Q: What does MACE-MPA-0 (machine-learned potential) give for LiPd2Sb (Fm-3m, No. 225) (same cell size and shape as YPd2Sb)?
A: The longitudinal wave speed cL in a polycrystal is 2.489 km/s, the shear sound speed (polycrystalline) is 1.143 km/s and the elastic Debye temperature θD is 142.0 K.

Q: What does MACE-MPA-0 (machine-learned potential) give for In3Ga5N5As3 (Pmm2) (remark: doubtful: it relaxed to a cell whose proportions differ from the given one's by over 8%)?
A: The average volume per atom is 17.1 Å^3/atom.

Task: estimate the SCAN result for ScGaO3 (C2/c, No. 15) (remark: doubtful: it includes the strain energy of another functional's geometry).
Answer: formation energy -3.01 eV atom⁻¹

Q: What does HSE06 give for Li2GeCl4 (I4/mmm, No. 139)?
A: The calculated direct gap Eg,dir is 1.957 eV and the hole effective mass (harmonic mean over directions) is 0.185 m0.

Task: estimate the MACE-MPA-0 (machine-learned potential) result for Pt4Au2Se3S3 (P3m1, No. 156).
Answer: bulk elastic modulus 73 GPa

Q: What does PET-MAD-S 1.6 (machine-learned potential) give for TiNb3C3 (R3m, No. 160)?
A: The elastic modulus C44 is 18.11 GPa and the Hill-averaged Poisson ratio is 0.375.

Task: estimate the DD-r²SCANH result for Cs6TeSO8F2 (F-43m) (+3% biaxial strain in the (111) plane).
Answer: calculated band-gap energy 6.75 eV

Q: What does v2-sregTM give for AgCr4MnSe8 (F-43m) (-0.8% biaxial strain in the (001) plane)?
A: The net spin moment is 1.14 μB/atom.

Task: estimate the r²SCAN result for Na4TeO5 (I4, No. 79) ((110) biaxial strain, ε = -0.5%).
Answer: average volume per atom 12.5 Å^3/atom
In experiments on unstrained Na4TeO5 (P-1), the volume is 11.88 Å³/atom (diffraction).

Q: What does r²SCAN+D3(BJ) give for Ti3SeTe5 (P3m1, No. 156)?
A: The average volume per atom is 26.2 Å^3/atom.

Task: estimate the HLE17 result for MgZnPbTiO6 (R3, No. 146).
Answer: calculated band-gap energy 2.18 eV

Task: estimate the evGW@r²SCAN result for β-InSe.
Answer: calculated band-gap energy 1.53 eV
In the lab, it shows a band gap of 1.34 eV (single crystal, 17 K, optical absorption edge).